orthorhombic Hg2Sn2STe3 (Pmmm) | PET-OMAD-S (machine-learned potential) (remark: without LO-TO splitting) | highest phonon wavenumber at q = 0 (without LO–TO splitting) 154 1/cm
monoclinic Sc3Sb2Te (C2/m), C2/m ordering | MACE-MPA-0 (machine-learned potential) | ΔH_f -1.04 eV per atom
monoclinic VWGe4 (C2/m), (100) biaxial strain, ε = -2.4% | r2SCAN | density of states N(E) averaged over approximately E_F ± 0.2 eV 0.340 states/eV per atom | E_strained − E_unstrained 21.50 meV atom⁻¹ | ⟨σ_∥⟩ (tension positive) -9.833 GPa
rhombohedral ZrNb3CrN5 (R3m) | PBEsol | volume 10.3 Å^3/atom
rhombohedral Lu3YO6 (R-3) | r2SCAN | volume 14.3 Å^3/atom
rhombohedral Be2Zn5S7 (R3m), (0001) biaxial strain, ε = +2% | HSE06 | calculated energy band gap 3.66 eV
RuIr2Co (Pmmm), spins up-up-down | PBEsol (remark: doubtful) | net magnetization 0.00 μ_B/atom
orthorhombic PbZn2O3 (Immm), at p = 2.5 GPa | DD-RSH-CAM+SOC | calculated min. direct gap 3.017 eV
tetragonal La2Al4Si4ON (P4/mmm), keeping the La2Rh4Si4ON lattice | MS1 | density of states N(E) averaged over approximately E_F ± 0.4 eV 0.508 states/eV per atom
trigonal Cs2CeI6 (P-3m1) | SOGGA11 (remark: doubtful: it includes the strain energy of another functional's geometry) | ΔH_f -0.99 eV per atom
cubic TaZn7 (Fm-3m), uniaxial strain ε = +1.5% along [111] | r2SCAN | lattice parameter a 7.815 Å | ρ_calc 8.888 g/cc | mean NN distance 2.746 Å | shortest Ta–X distance (X in the first shell) 2.746 Å | maximum distance from Ta to its first-shell neighbors 2.780 Å | strain averaged over the two transverse directions -0.377 %
triclinic C10H10O4S2 (P-1), at p = 8 GPa | HSE06+BSE (remark: doubtful: the result may have an error that comes from the set-up or the analysis) | energy of the first bright exciton 3.105 eV
hexagonal ScGaO3 (P63/mmc), keeping the ScInO3 lattice | PBEsol | lowest zone-center optical phonon frequency (negative if imaginary) -45.88 1/cm | ε_∞ (isotropic average) 5.209 | directionally averaged long-wavelength refractive index 2.282
stannite-type Cu2HgSnSe4, (001) biaxial strain, ε = -2% | AM05 | volume 24.8 Å^3/atom; vs experiment: unstrained Cu2HgSnSe4 (I-42m): volume 24.25 Å³/atom (diffraction)
Co2Pt4AuNi (P4mm) | HSE06 (remark: doubtful: it includes the strain energy of another functional's geometry) | ΔH_f -0.30 eV per atom
monoclinic C2H12Ga2N2 (P21/c), at p = 4 GPa | LDA | electron effective mass 1.42 mₑ
orthorhombic Ta2Nb2Ir5 (Immm) | HSE12 | calculated energy band gap 0.00 eV
triclinic C18H10Cl2O2S2 (P-1) | HSE06+D3 | calculated energy band gap 2.07 eV; vs experiment: optical gap 2.08 eV (295 K, optical spectroscopy)
LiZrPdIn (P-43m) | AM05 | density of states N(E) averaged over approximately E_F ± 0.4 eV 0.323 states/eV per atom
tetragonal Pd4Cd3Al (I4/mmm) | PBEsol | volume 15.9 Å^3/atom
orthorhombic TiAg (Imma) | r2SCAN | net magnetization 0.58 μ_B/atom
tetragonal Cu2AuAl (P4/mmm) | HSE12s | density of states N(E) averaged over approximately E_F ± 0.2 eV 0.230 states/eV per atom | average Fermi velocity 12.81 10⁵ m/s
orthorhombic AuSbS2 (Pnma) | GW (G₀W₀@PBE) | calculated energy band gap 1.11 eV
HfNbCPb (P-3m1) | r2SCAN | ρ_calc 11.79 g/cc | mean NN distance 2.448 Å | lattice parameter a 3.360 Å | c lattice constant 14.13 Å | mean distance between the lead site and the 12 closest atoms 3.226 Å
tetragonal SmNiSi (I41md) | MACE-MPA-0 (machine-learned potential) | G_H 33.90 GPa | Hill-averaged Young's modulus 90.82 GPa | elastic tensor component C11 128.1 GPa | elastic tensor component C12 66.66 GPa | elastic tensor component C13 80.08 GPa | elastic tensor component C33 142.6 GPa
rhombohedral Zr3Ge2SiN8 (R3m) | HSE06 (remark: doubtful) | calculated energy band gap 0.57 eV
hexagonal KSrSiO3F (P-6m2) | PBEsol (remark: doubtful) | orientationally averaged effective hole mass (harmonic average) 1.519 mₑ
trigonal NbMoSi3C5 (P3m1) | SevenNet-l3i5 (machine-learned potential) | ΔH_f 0.01 eV per atom
trigonal PbMgS2 (P3m1), at p = 2 GPa | GLLB-SC | orientationally averaged effective hole mass (harmonic average) 0.676 mₑ
tetragonal Sr2FePbO6 (I4/m) | vdW-DF-cx (remark: not the ground state; doubtful: it includes the strain energy of another functional's geometry) | ΔH_f -2.07 eV per atom
Sc3HfAg4 (P4/mmm) | r2SCAN | elastic tensor component C33 122.0 GPa | elastic tensor component C44 47.89 GPa | polycrystalline Poisson's ratio ν (Hill average) 0.361
trigonal Sn5SSe8Te (P3m1), keeping the Pt5SSe8Te lattice | rev-vdW-DF2 | density of states N(E) averaged over approximately E_F ± 0.4 eV 0.321 states/eV per atom